compound	symmetry	system	theory	remark	V/N [Å³/atom]	observed
CuAl6	C2/m	at 15 GPa	PBEsol	-	13.6	-
Sn3Si2	R-3m	+1% biaxial strain in the (0001) plane	r²SCAN	-	29.2	-
Sr2Ca2Ga3GeN4	Pm	-	HISS	-	17.1	-
YAuZn4	F-43m	-	WC	-	16.6	-
Y3Ge7	Cmmm	+3.6% biaxial strain in the (001) plane	PET-OMat-S (machine-learned potential)	-	21.7	-
VBPO	P4/nmm	-	r²SCAN	-	12.5	-
HgZnSe2	R3m	-	PBEsol	-	25.6	-
Ti3Ni4	I4/mmm	-	MACE-MPA-0 (machine-learned potential)	-	13.1	Ti3Ni4 (R-3): volume 13.03 Å³/atom (293 K, diffraction)
Na2AlBO4	I-4	-	SevenNet-l3i5 (machine-learned potential)	-	10.6	-
RaMnTeO6	P312	at 6 GPa	r²SCAN	-	14.4	-
TaFeRh6	P4/mmm	-	r²SCAN	-	14.0	-
Hg4STe3	P-43m	-0.75% biaxial strain in the (001) plane	r²SCAN	-	33.0	-
Ag2AlGaSe4	I-4	-	r²SCAN	-	24.7	-
FeSc2Si2	Immm	-	PBEsol	-	15.6	-
Zr2OsCo	R-3m	-3% biaxial strain in the (110) plane	SevenNet-0 (machine-learned potential)	not the ground state	17.0	-
CoNiAlSi2	P2/c	-	r²SCAN	-	12.3	-